Computed values

Q: What does PBEsol give for Hf2TiN3 [C2/m] (-3% uniaxial strain along [001], other dimensions held)?
A: The computed band gap E$_{g}$ is 0.00 eV.

Task: estimate the MS2 result for a nanosheet of CoBr$_{2}$ (biaxially strained in plane by +1.5%).
Answer: highest spin moment of any atom 2.514 μ_B, strain energy 2.671 meV atom⁻¹ and avg. in-plane σ$_{2D}$ (tension > 0) 0.779 N/m

Task: estimate the LDA result for Hg$_{2}$SnSe$_{2}$Te [I4/mmm, #139] (at the lattice parameters of Pb$_{2}$SnSe$_{2}$Te).
Answer: mean density of states in a window of roughly ±0.2 eV centred on E$_{F}$ 0.357 states/eV per atom

Q: What does PBE give for ordered Cd$_{0.4}$Zn$_{0.6}$S$_{0.8}$Se$_{0.2}$ [R3m, #160]?
A: The computed band gap E$_{g}$ is 0.85 eV.

Q: What does PET-OMAD-S (machine-learned potential) give for Y$_{4}$Pd$_{4}$GaBi [P4/m, #83]?
A: The enthalpy of formation is -0.89 eV atom⁻¹.

Task: estimate the PBEsol result for BAl$_{2}$N$_{3}$ [P3m1, #156] (under 12 GPa).
Answer: volume change -4.656 %

Q: What does GW (G0W0 from PBE) give for ordered AlP$_{0.5}$As$_{0.25}$Sb$_{0.25}$ [P$\bar{4}$2m, #111]?
A: The computed E$_{g}$ (direct) is 1.131 eV.

Task: estimate the PBEsol result for GaAlO$_{3}$ [R3m, #160] (-1.6% (11$\bar{2}$0) biaxial strain).
Answer: strain along the (11$\bar{2}$0) plane normal 1.499 %

Q: What does MACE-MPA-0 (machine-learned potential) give for cubic BN (under 4.5 GPa)?
A: The average volume per atom is 5.9 Å³/atom.
As measured, BN (F-43m) at ambient pressure has a volume of 5.91 Å³/atom (diffraction).

Q: What does r²SCAN give for WFe [Cmmm, #65] (-2.4% (001) biaxial strain)?
A: The mean density of states in a window of roughly ±0.4 eV centred on E$_{F}$ is 0.639 states/eV per atom and the highest spin moment of any atom is 2.380 μ_B.

Q: What does r²SCAN give for Mg$_{3}$SiGe$_{2}$N$_{6}$ [C2/m, #12] (remark: doubtful)?
A: The hole effective mass m$_{h}$* harmonically averaged over directions is 0.692 m₀.

Q: What does PBEsol give for ordered Mg$_{0.2}$Zn$_{0.8}$Se$_{0.4}$Te$_{0.6}$ [I$\bar{4}$m2, #119]?
A: The computed E$_{g}$ (direct) is 1.137 eV.

Q: What does PBE give for pyrochlore La$_{2}$Ti$_{2}$O$_{7}$ (-1.5% axial strain in the [110] direction)?
A: The strain energy is 2.263 meV atom⁻¹ and the applied uniaxial stress (σ > 0 for tension) is -3.562 GPa.

Q: What does HSE06 give for a sheet of WMoS4 (+1.5% uniaxial strain along a shortest lattice vector)?
A: The ionisation energy is 6.26 eV.

Q: What does PBE give for LiPbP [P42/mmc]?
A: The computed band gap E$_{g}$ is 0.00 eV.

Task: estimate the PBE result for ordered In$_{0.5}$Al$_{0.5}$P [P3m1, #156] (at the lattice parameters of GaAlP$_{2}$).
Answer: static dielectric constant ε$_{0}$ 10.9